Computed values

compound & space group & system & functional & remark & result & expt. \\
\hline
tetragonal NiOsSc$_2$ & P4/mmm, no. 123 & - & DFT-LDA & doubtful & density of states within about 0.2 eV of the Fermi energy 0.345 states/eV per atom & - \\
cubic RuNi & Pm$\bar{3}$m, no. 221 & lattice parameters set to NiCu values & r2SCAN+SOC & - & density of states within about 0.2 eV of the Fermi energy 0.926 states/eV per atom; highest spin magnetic moment among all atomic sites 0.003 μ_B & - \\
orthorhombic Ti$_2$BAs & Cmcm, no. 63 & - & DFT-LDA & - & density of states within about 0.2 eV of the Fermi energy 0.477 states/eV per atom & - \\
cubic SnMn$_3$ & Pm$\bar{3}$n, no. 223 & lattice parameters set to V$_3$Sn values & DFT-LDA & - & density of states within about 0.2 eV of the Fermi energy 1.736 states/eV per atom; spin polarisation of the electronic states near the Fermi level 60.26 %; highest spin magnetic moment among all atomic sites 1.582 μ_B & unstrained SnMn3 (P63/mmc): ordered moment 2.54 μB (single crystal, for Mn, single-crystal neutron diffraction at 300 K) \\
monoclinic PtPd$_6$ & C2/m, no. 12 & - & SG4 & - & density of states within about 0.2 eV of the Fermi energy 2.067 states/eV per atom & - \\
orthorhombic Ga$_2$ScY$_5$O$_2$ & Amm2, no. 38 & - & r2SCAN meta-GGA & - & density of states within about 0.2 eV of the Fermi energy 0.691 states/eV per atom & - \\
Y4Ir3Au & P4/mmm & +3% uniaxial strain along [100], other dimensions held & r2SCAN meta-GGA & doubtful & density of states within about 0.2 eV of the Fermi energy 0.454 states/eV per atom & - \\
rhombohedral SbBPAs & R3m, no. 160 & - & r2SCAN+D3(BJ) & - & density of states within about 0.2 eV of the Fermi energy 0.215 states/eV per atom; average band velocity magnitude at E$_F$ 13.62 10⁵ m/s & - \\
rhombohedral W$_2$Ti$_2$C$_3$ & R$\bar{3}$m, no. 166 & - & MS1 & - & density of states within about 0.2 eV of the Fermi energy 0.498 states/eV per atom & - \\
HfRu2TiN2 & Pm & - & r2SCAN meta-GGA & - & density of states within about 0.2 eV of the Fermi energy 0.347 states/eV per atom & - \\
orthorhombic Ni$_2$CoTa & Amm2, no. 38 & - & DFT (PBEsol) & - & density of states within about 0.2 eV of the Fermi energy 0.399 states/eV per atom & - \\
tetragonal Zr$_3$Se$_2$ & I4/mmm, no. 139 & - & sX-LDA & - & density of states within about 0.2 eV of the Fermi energy 0.298 states/eV per atom & - \\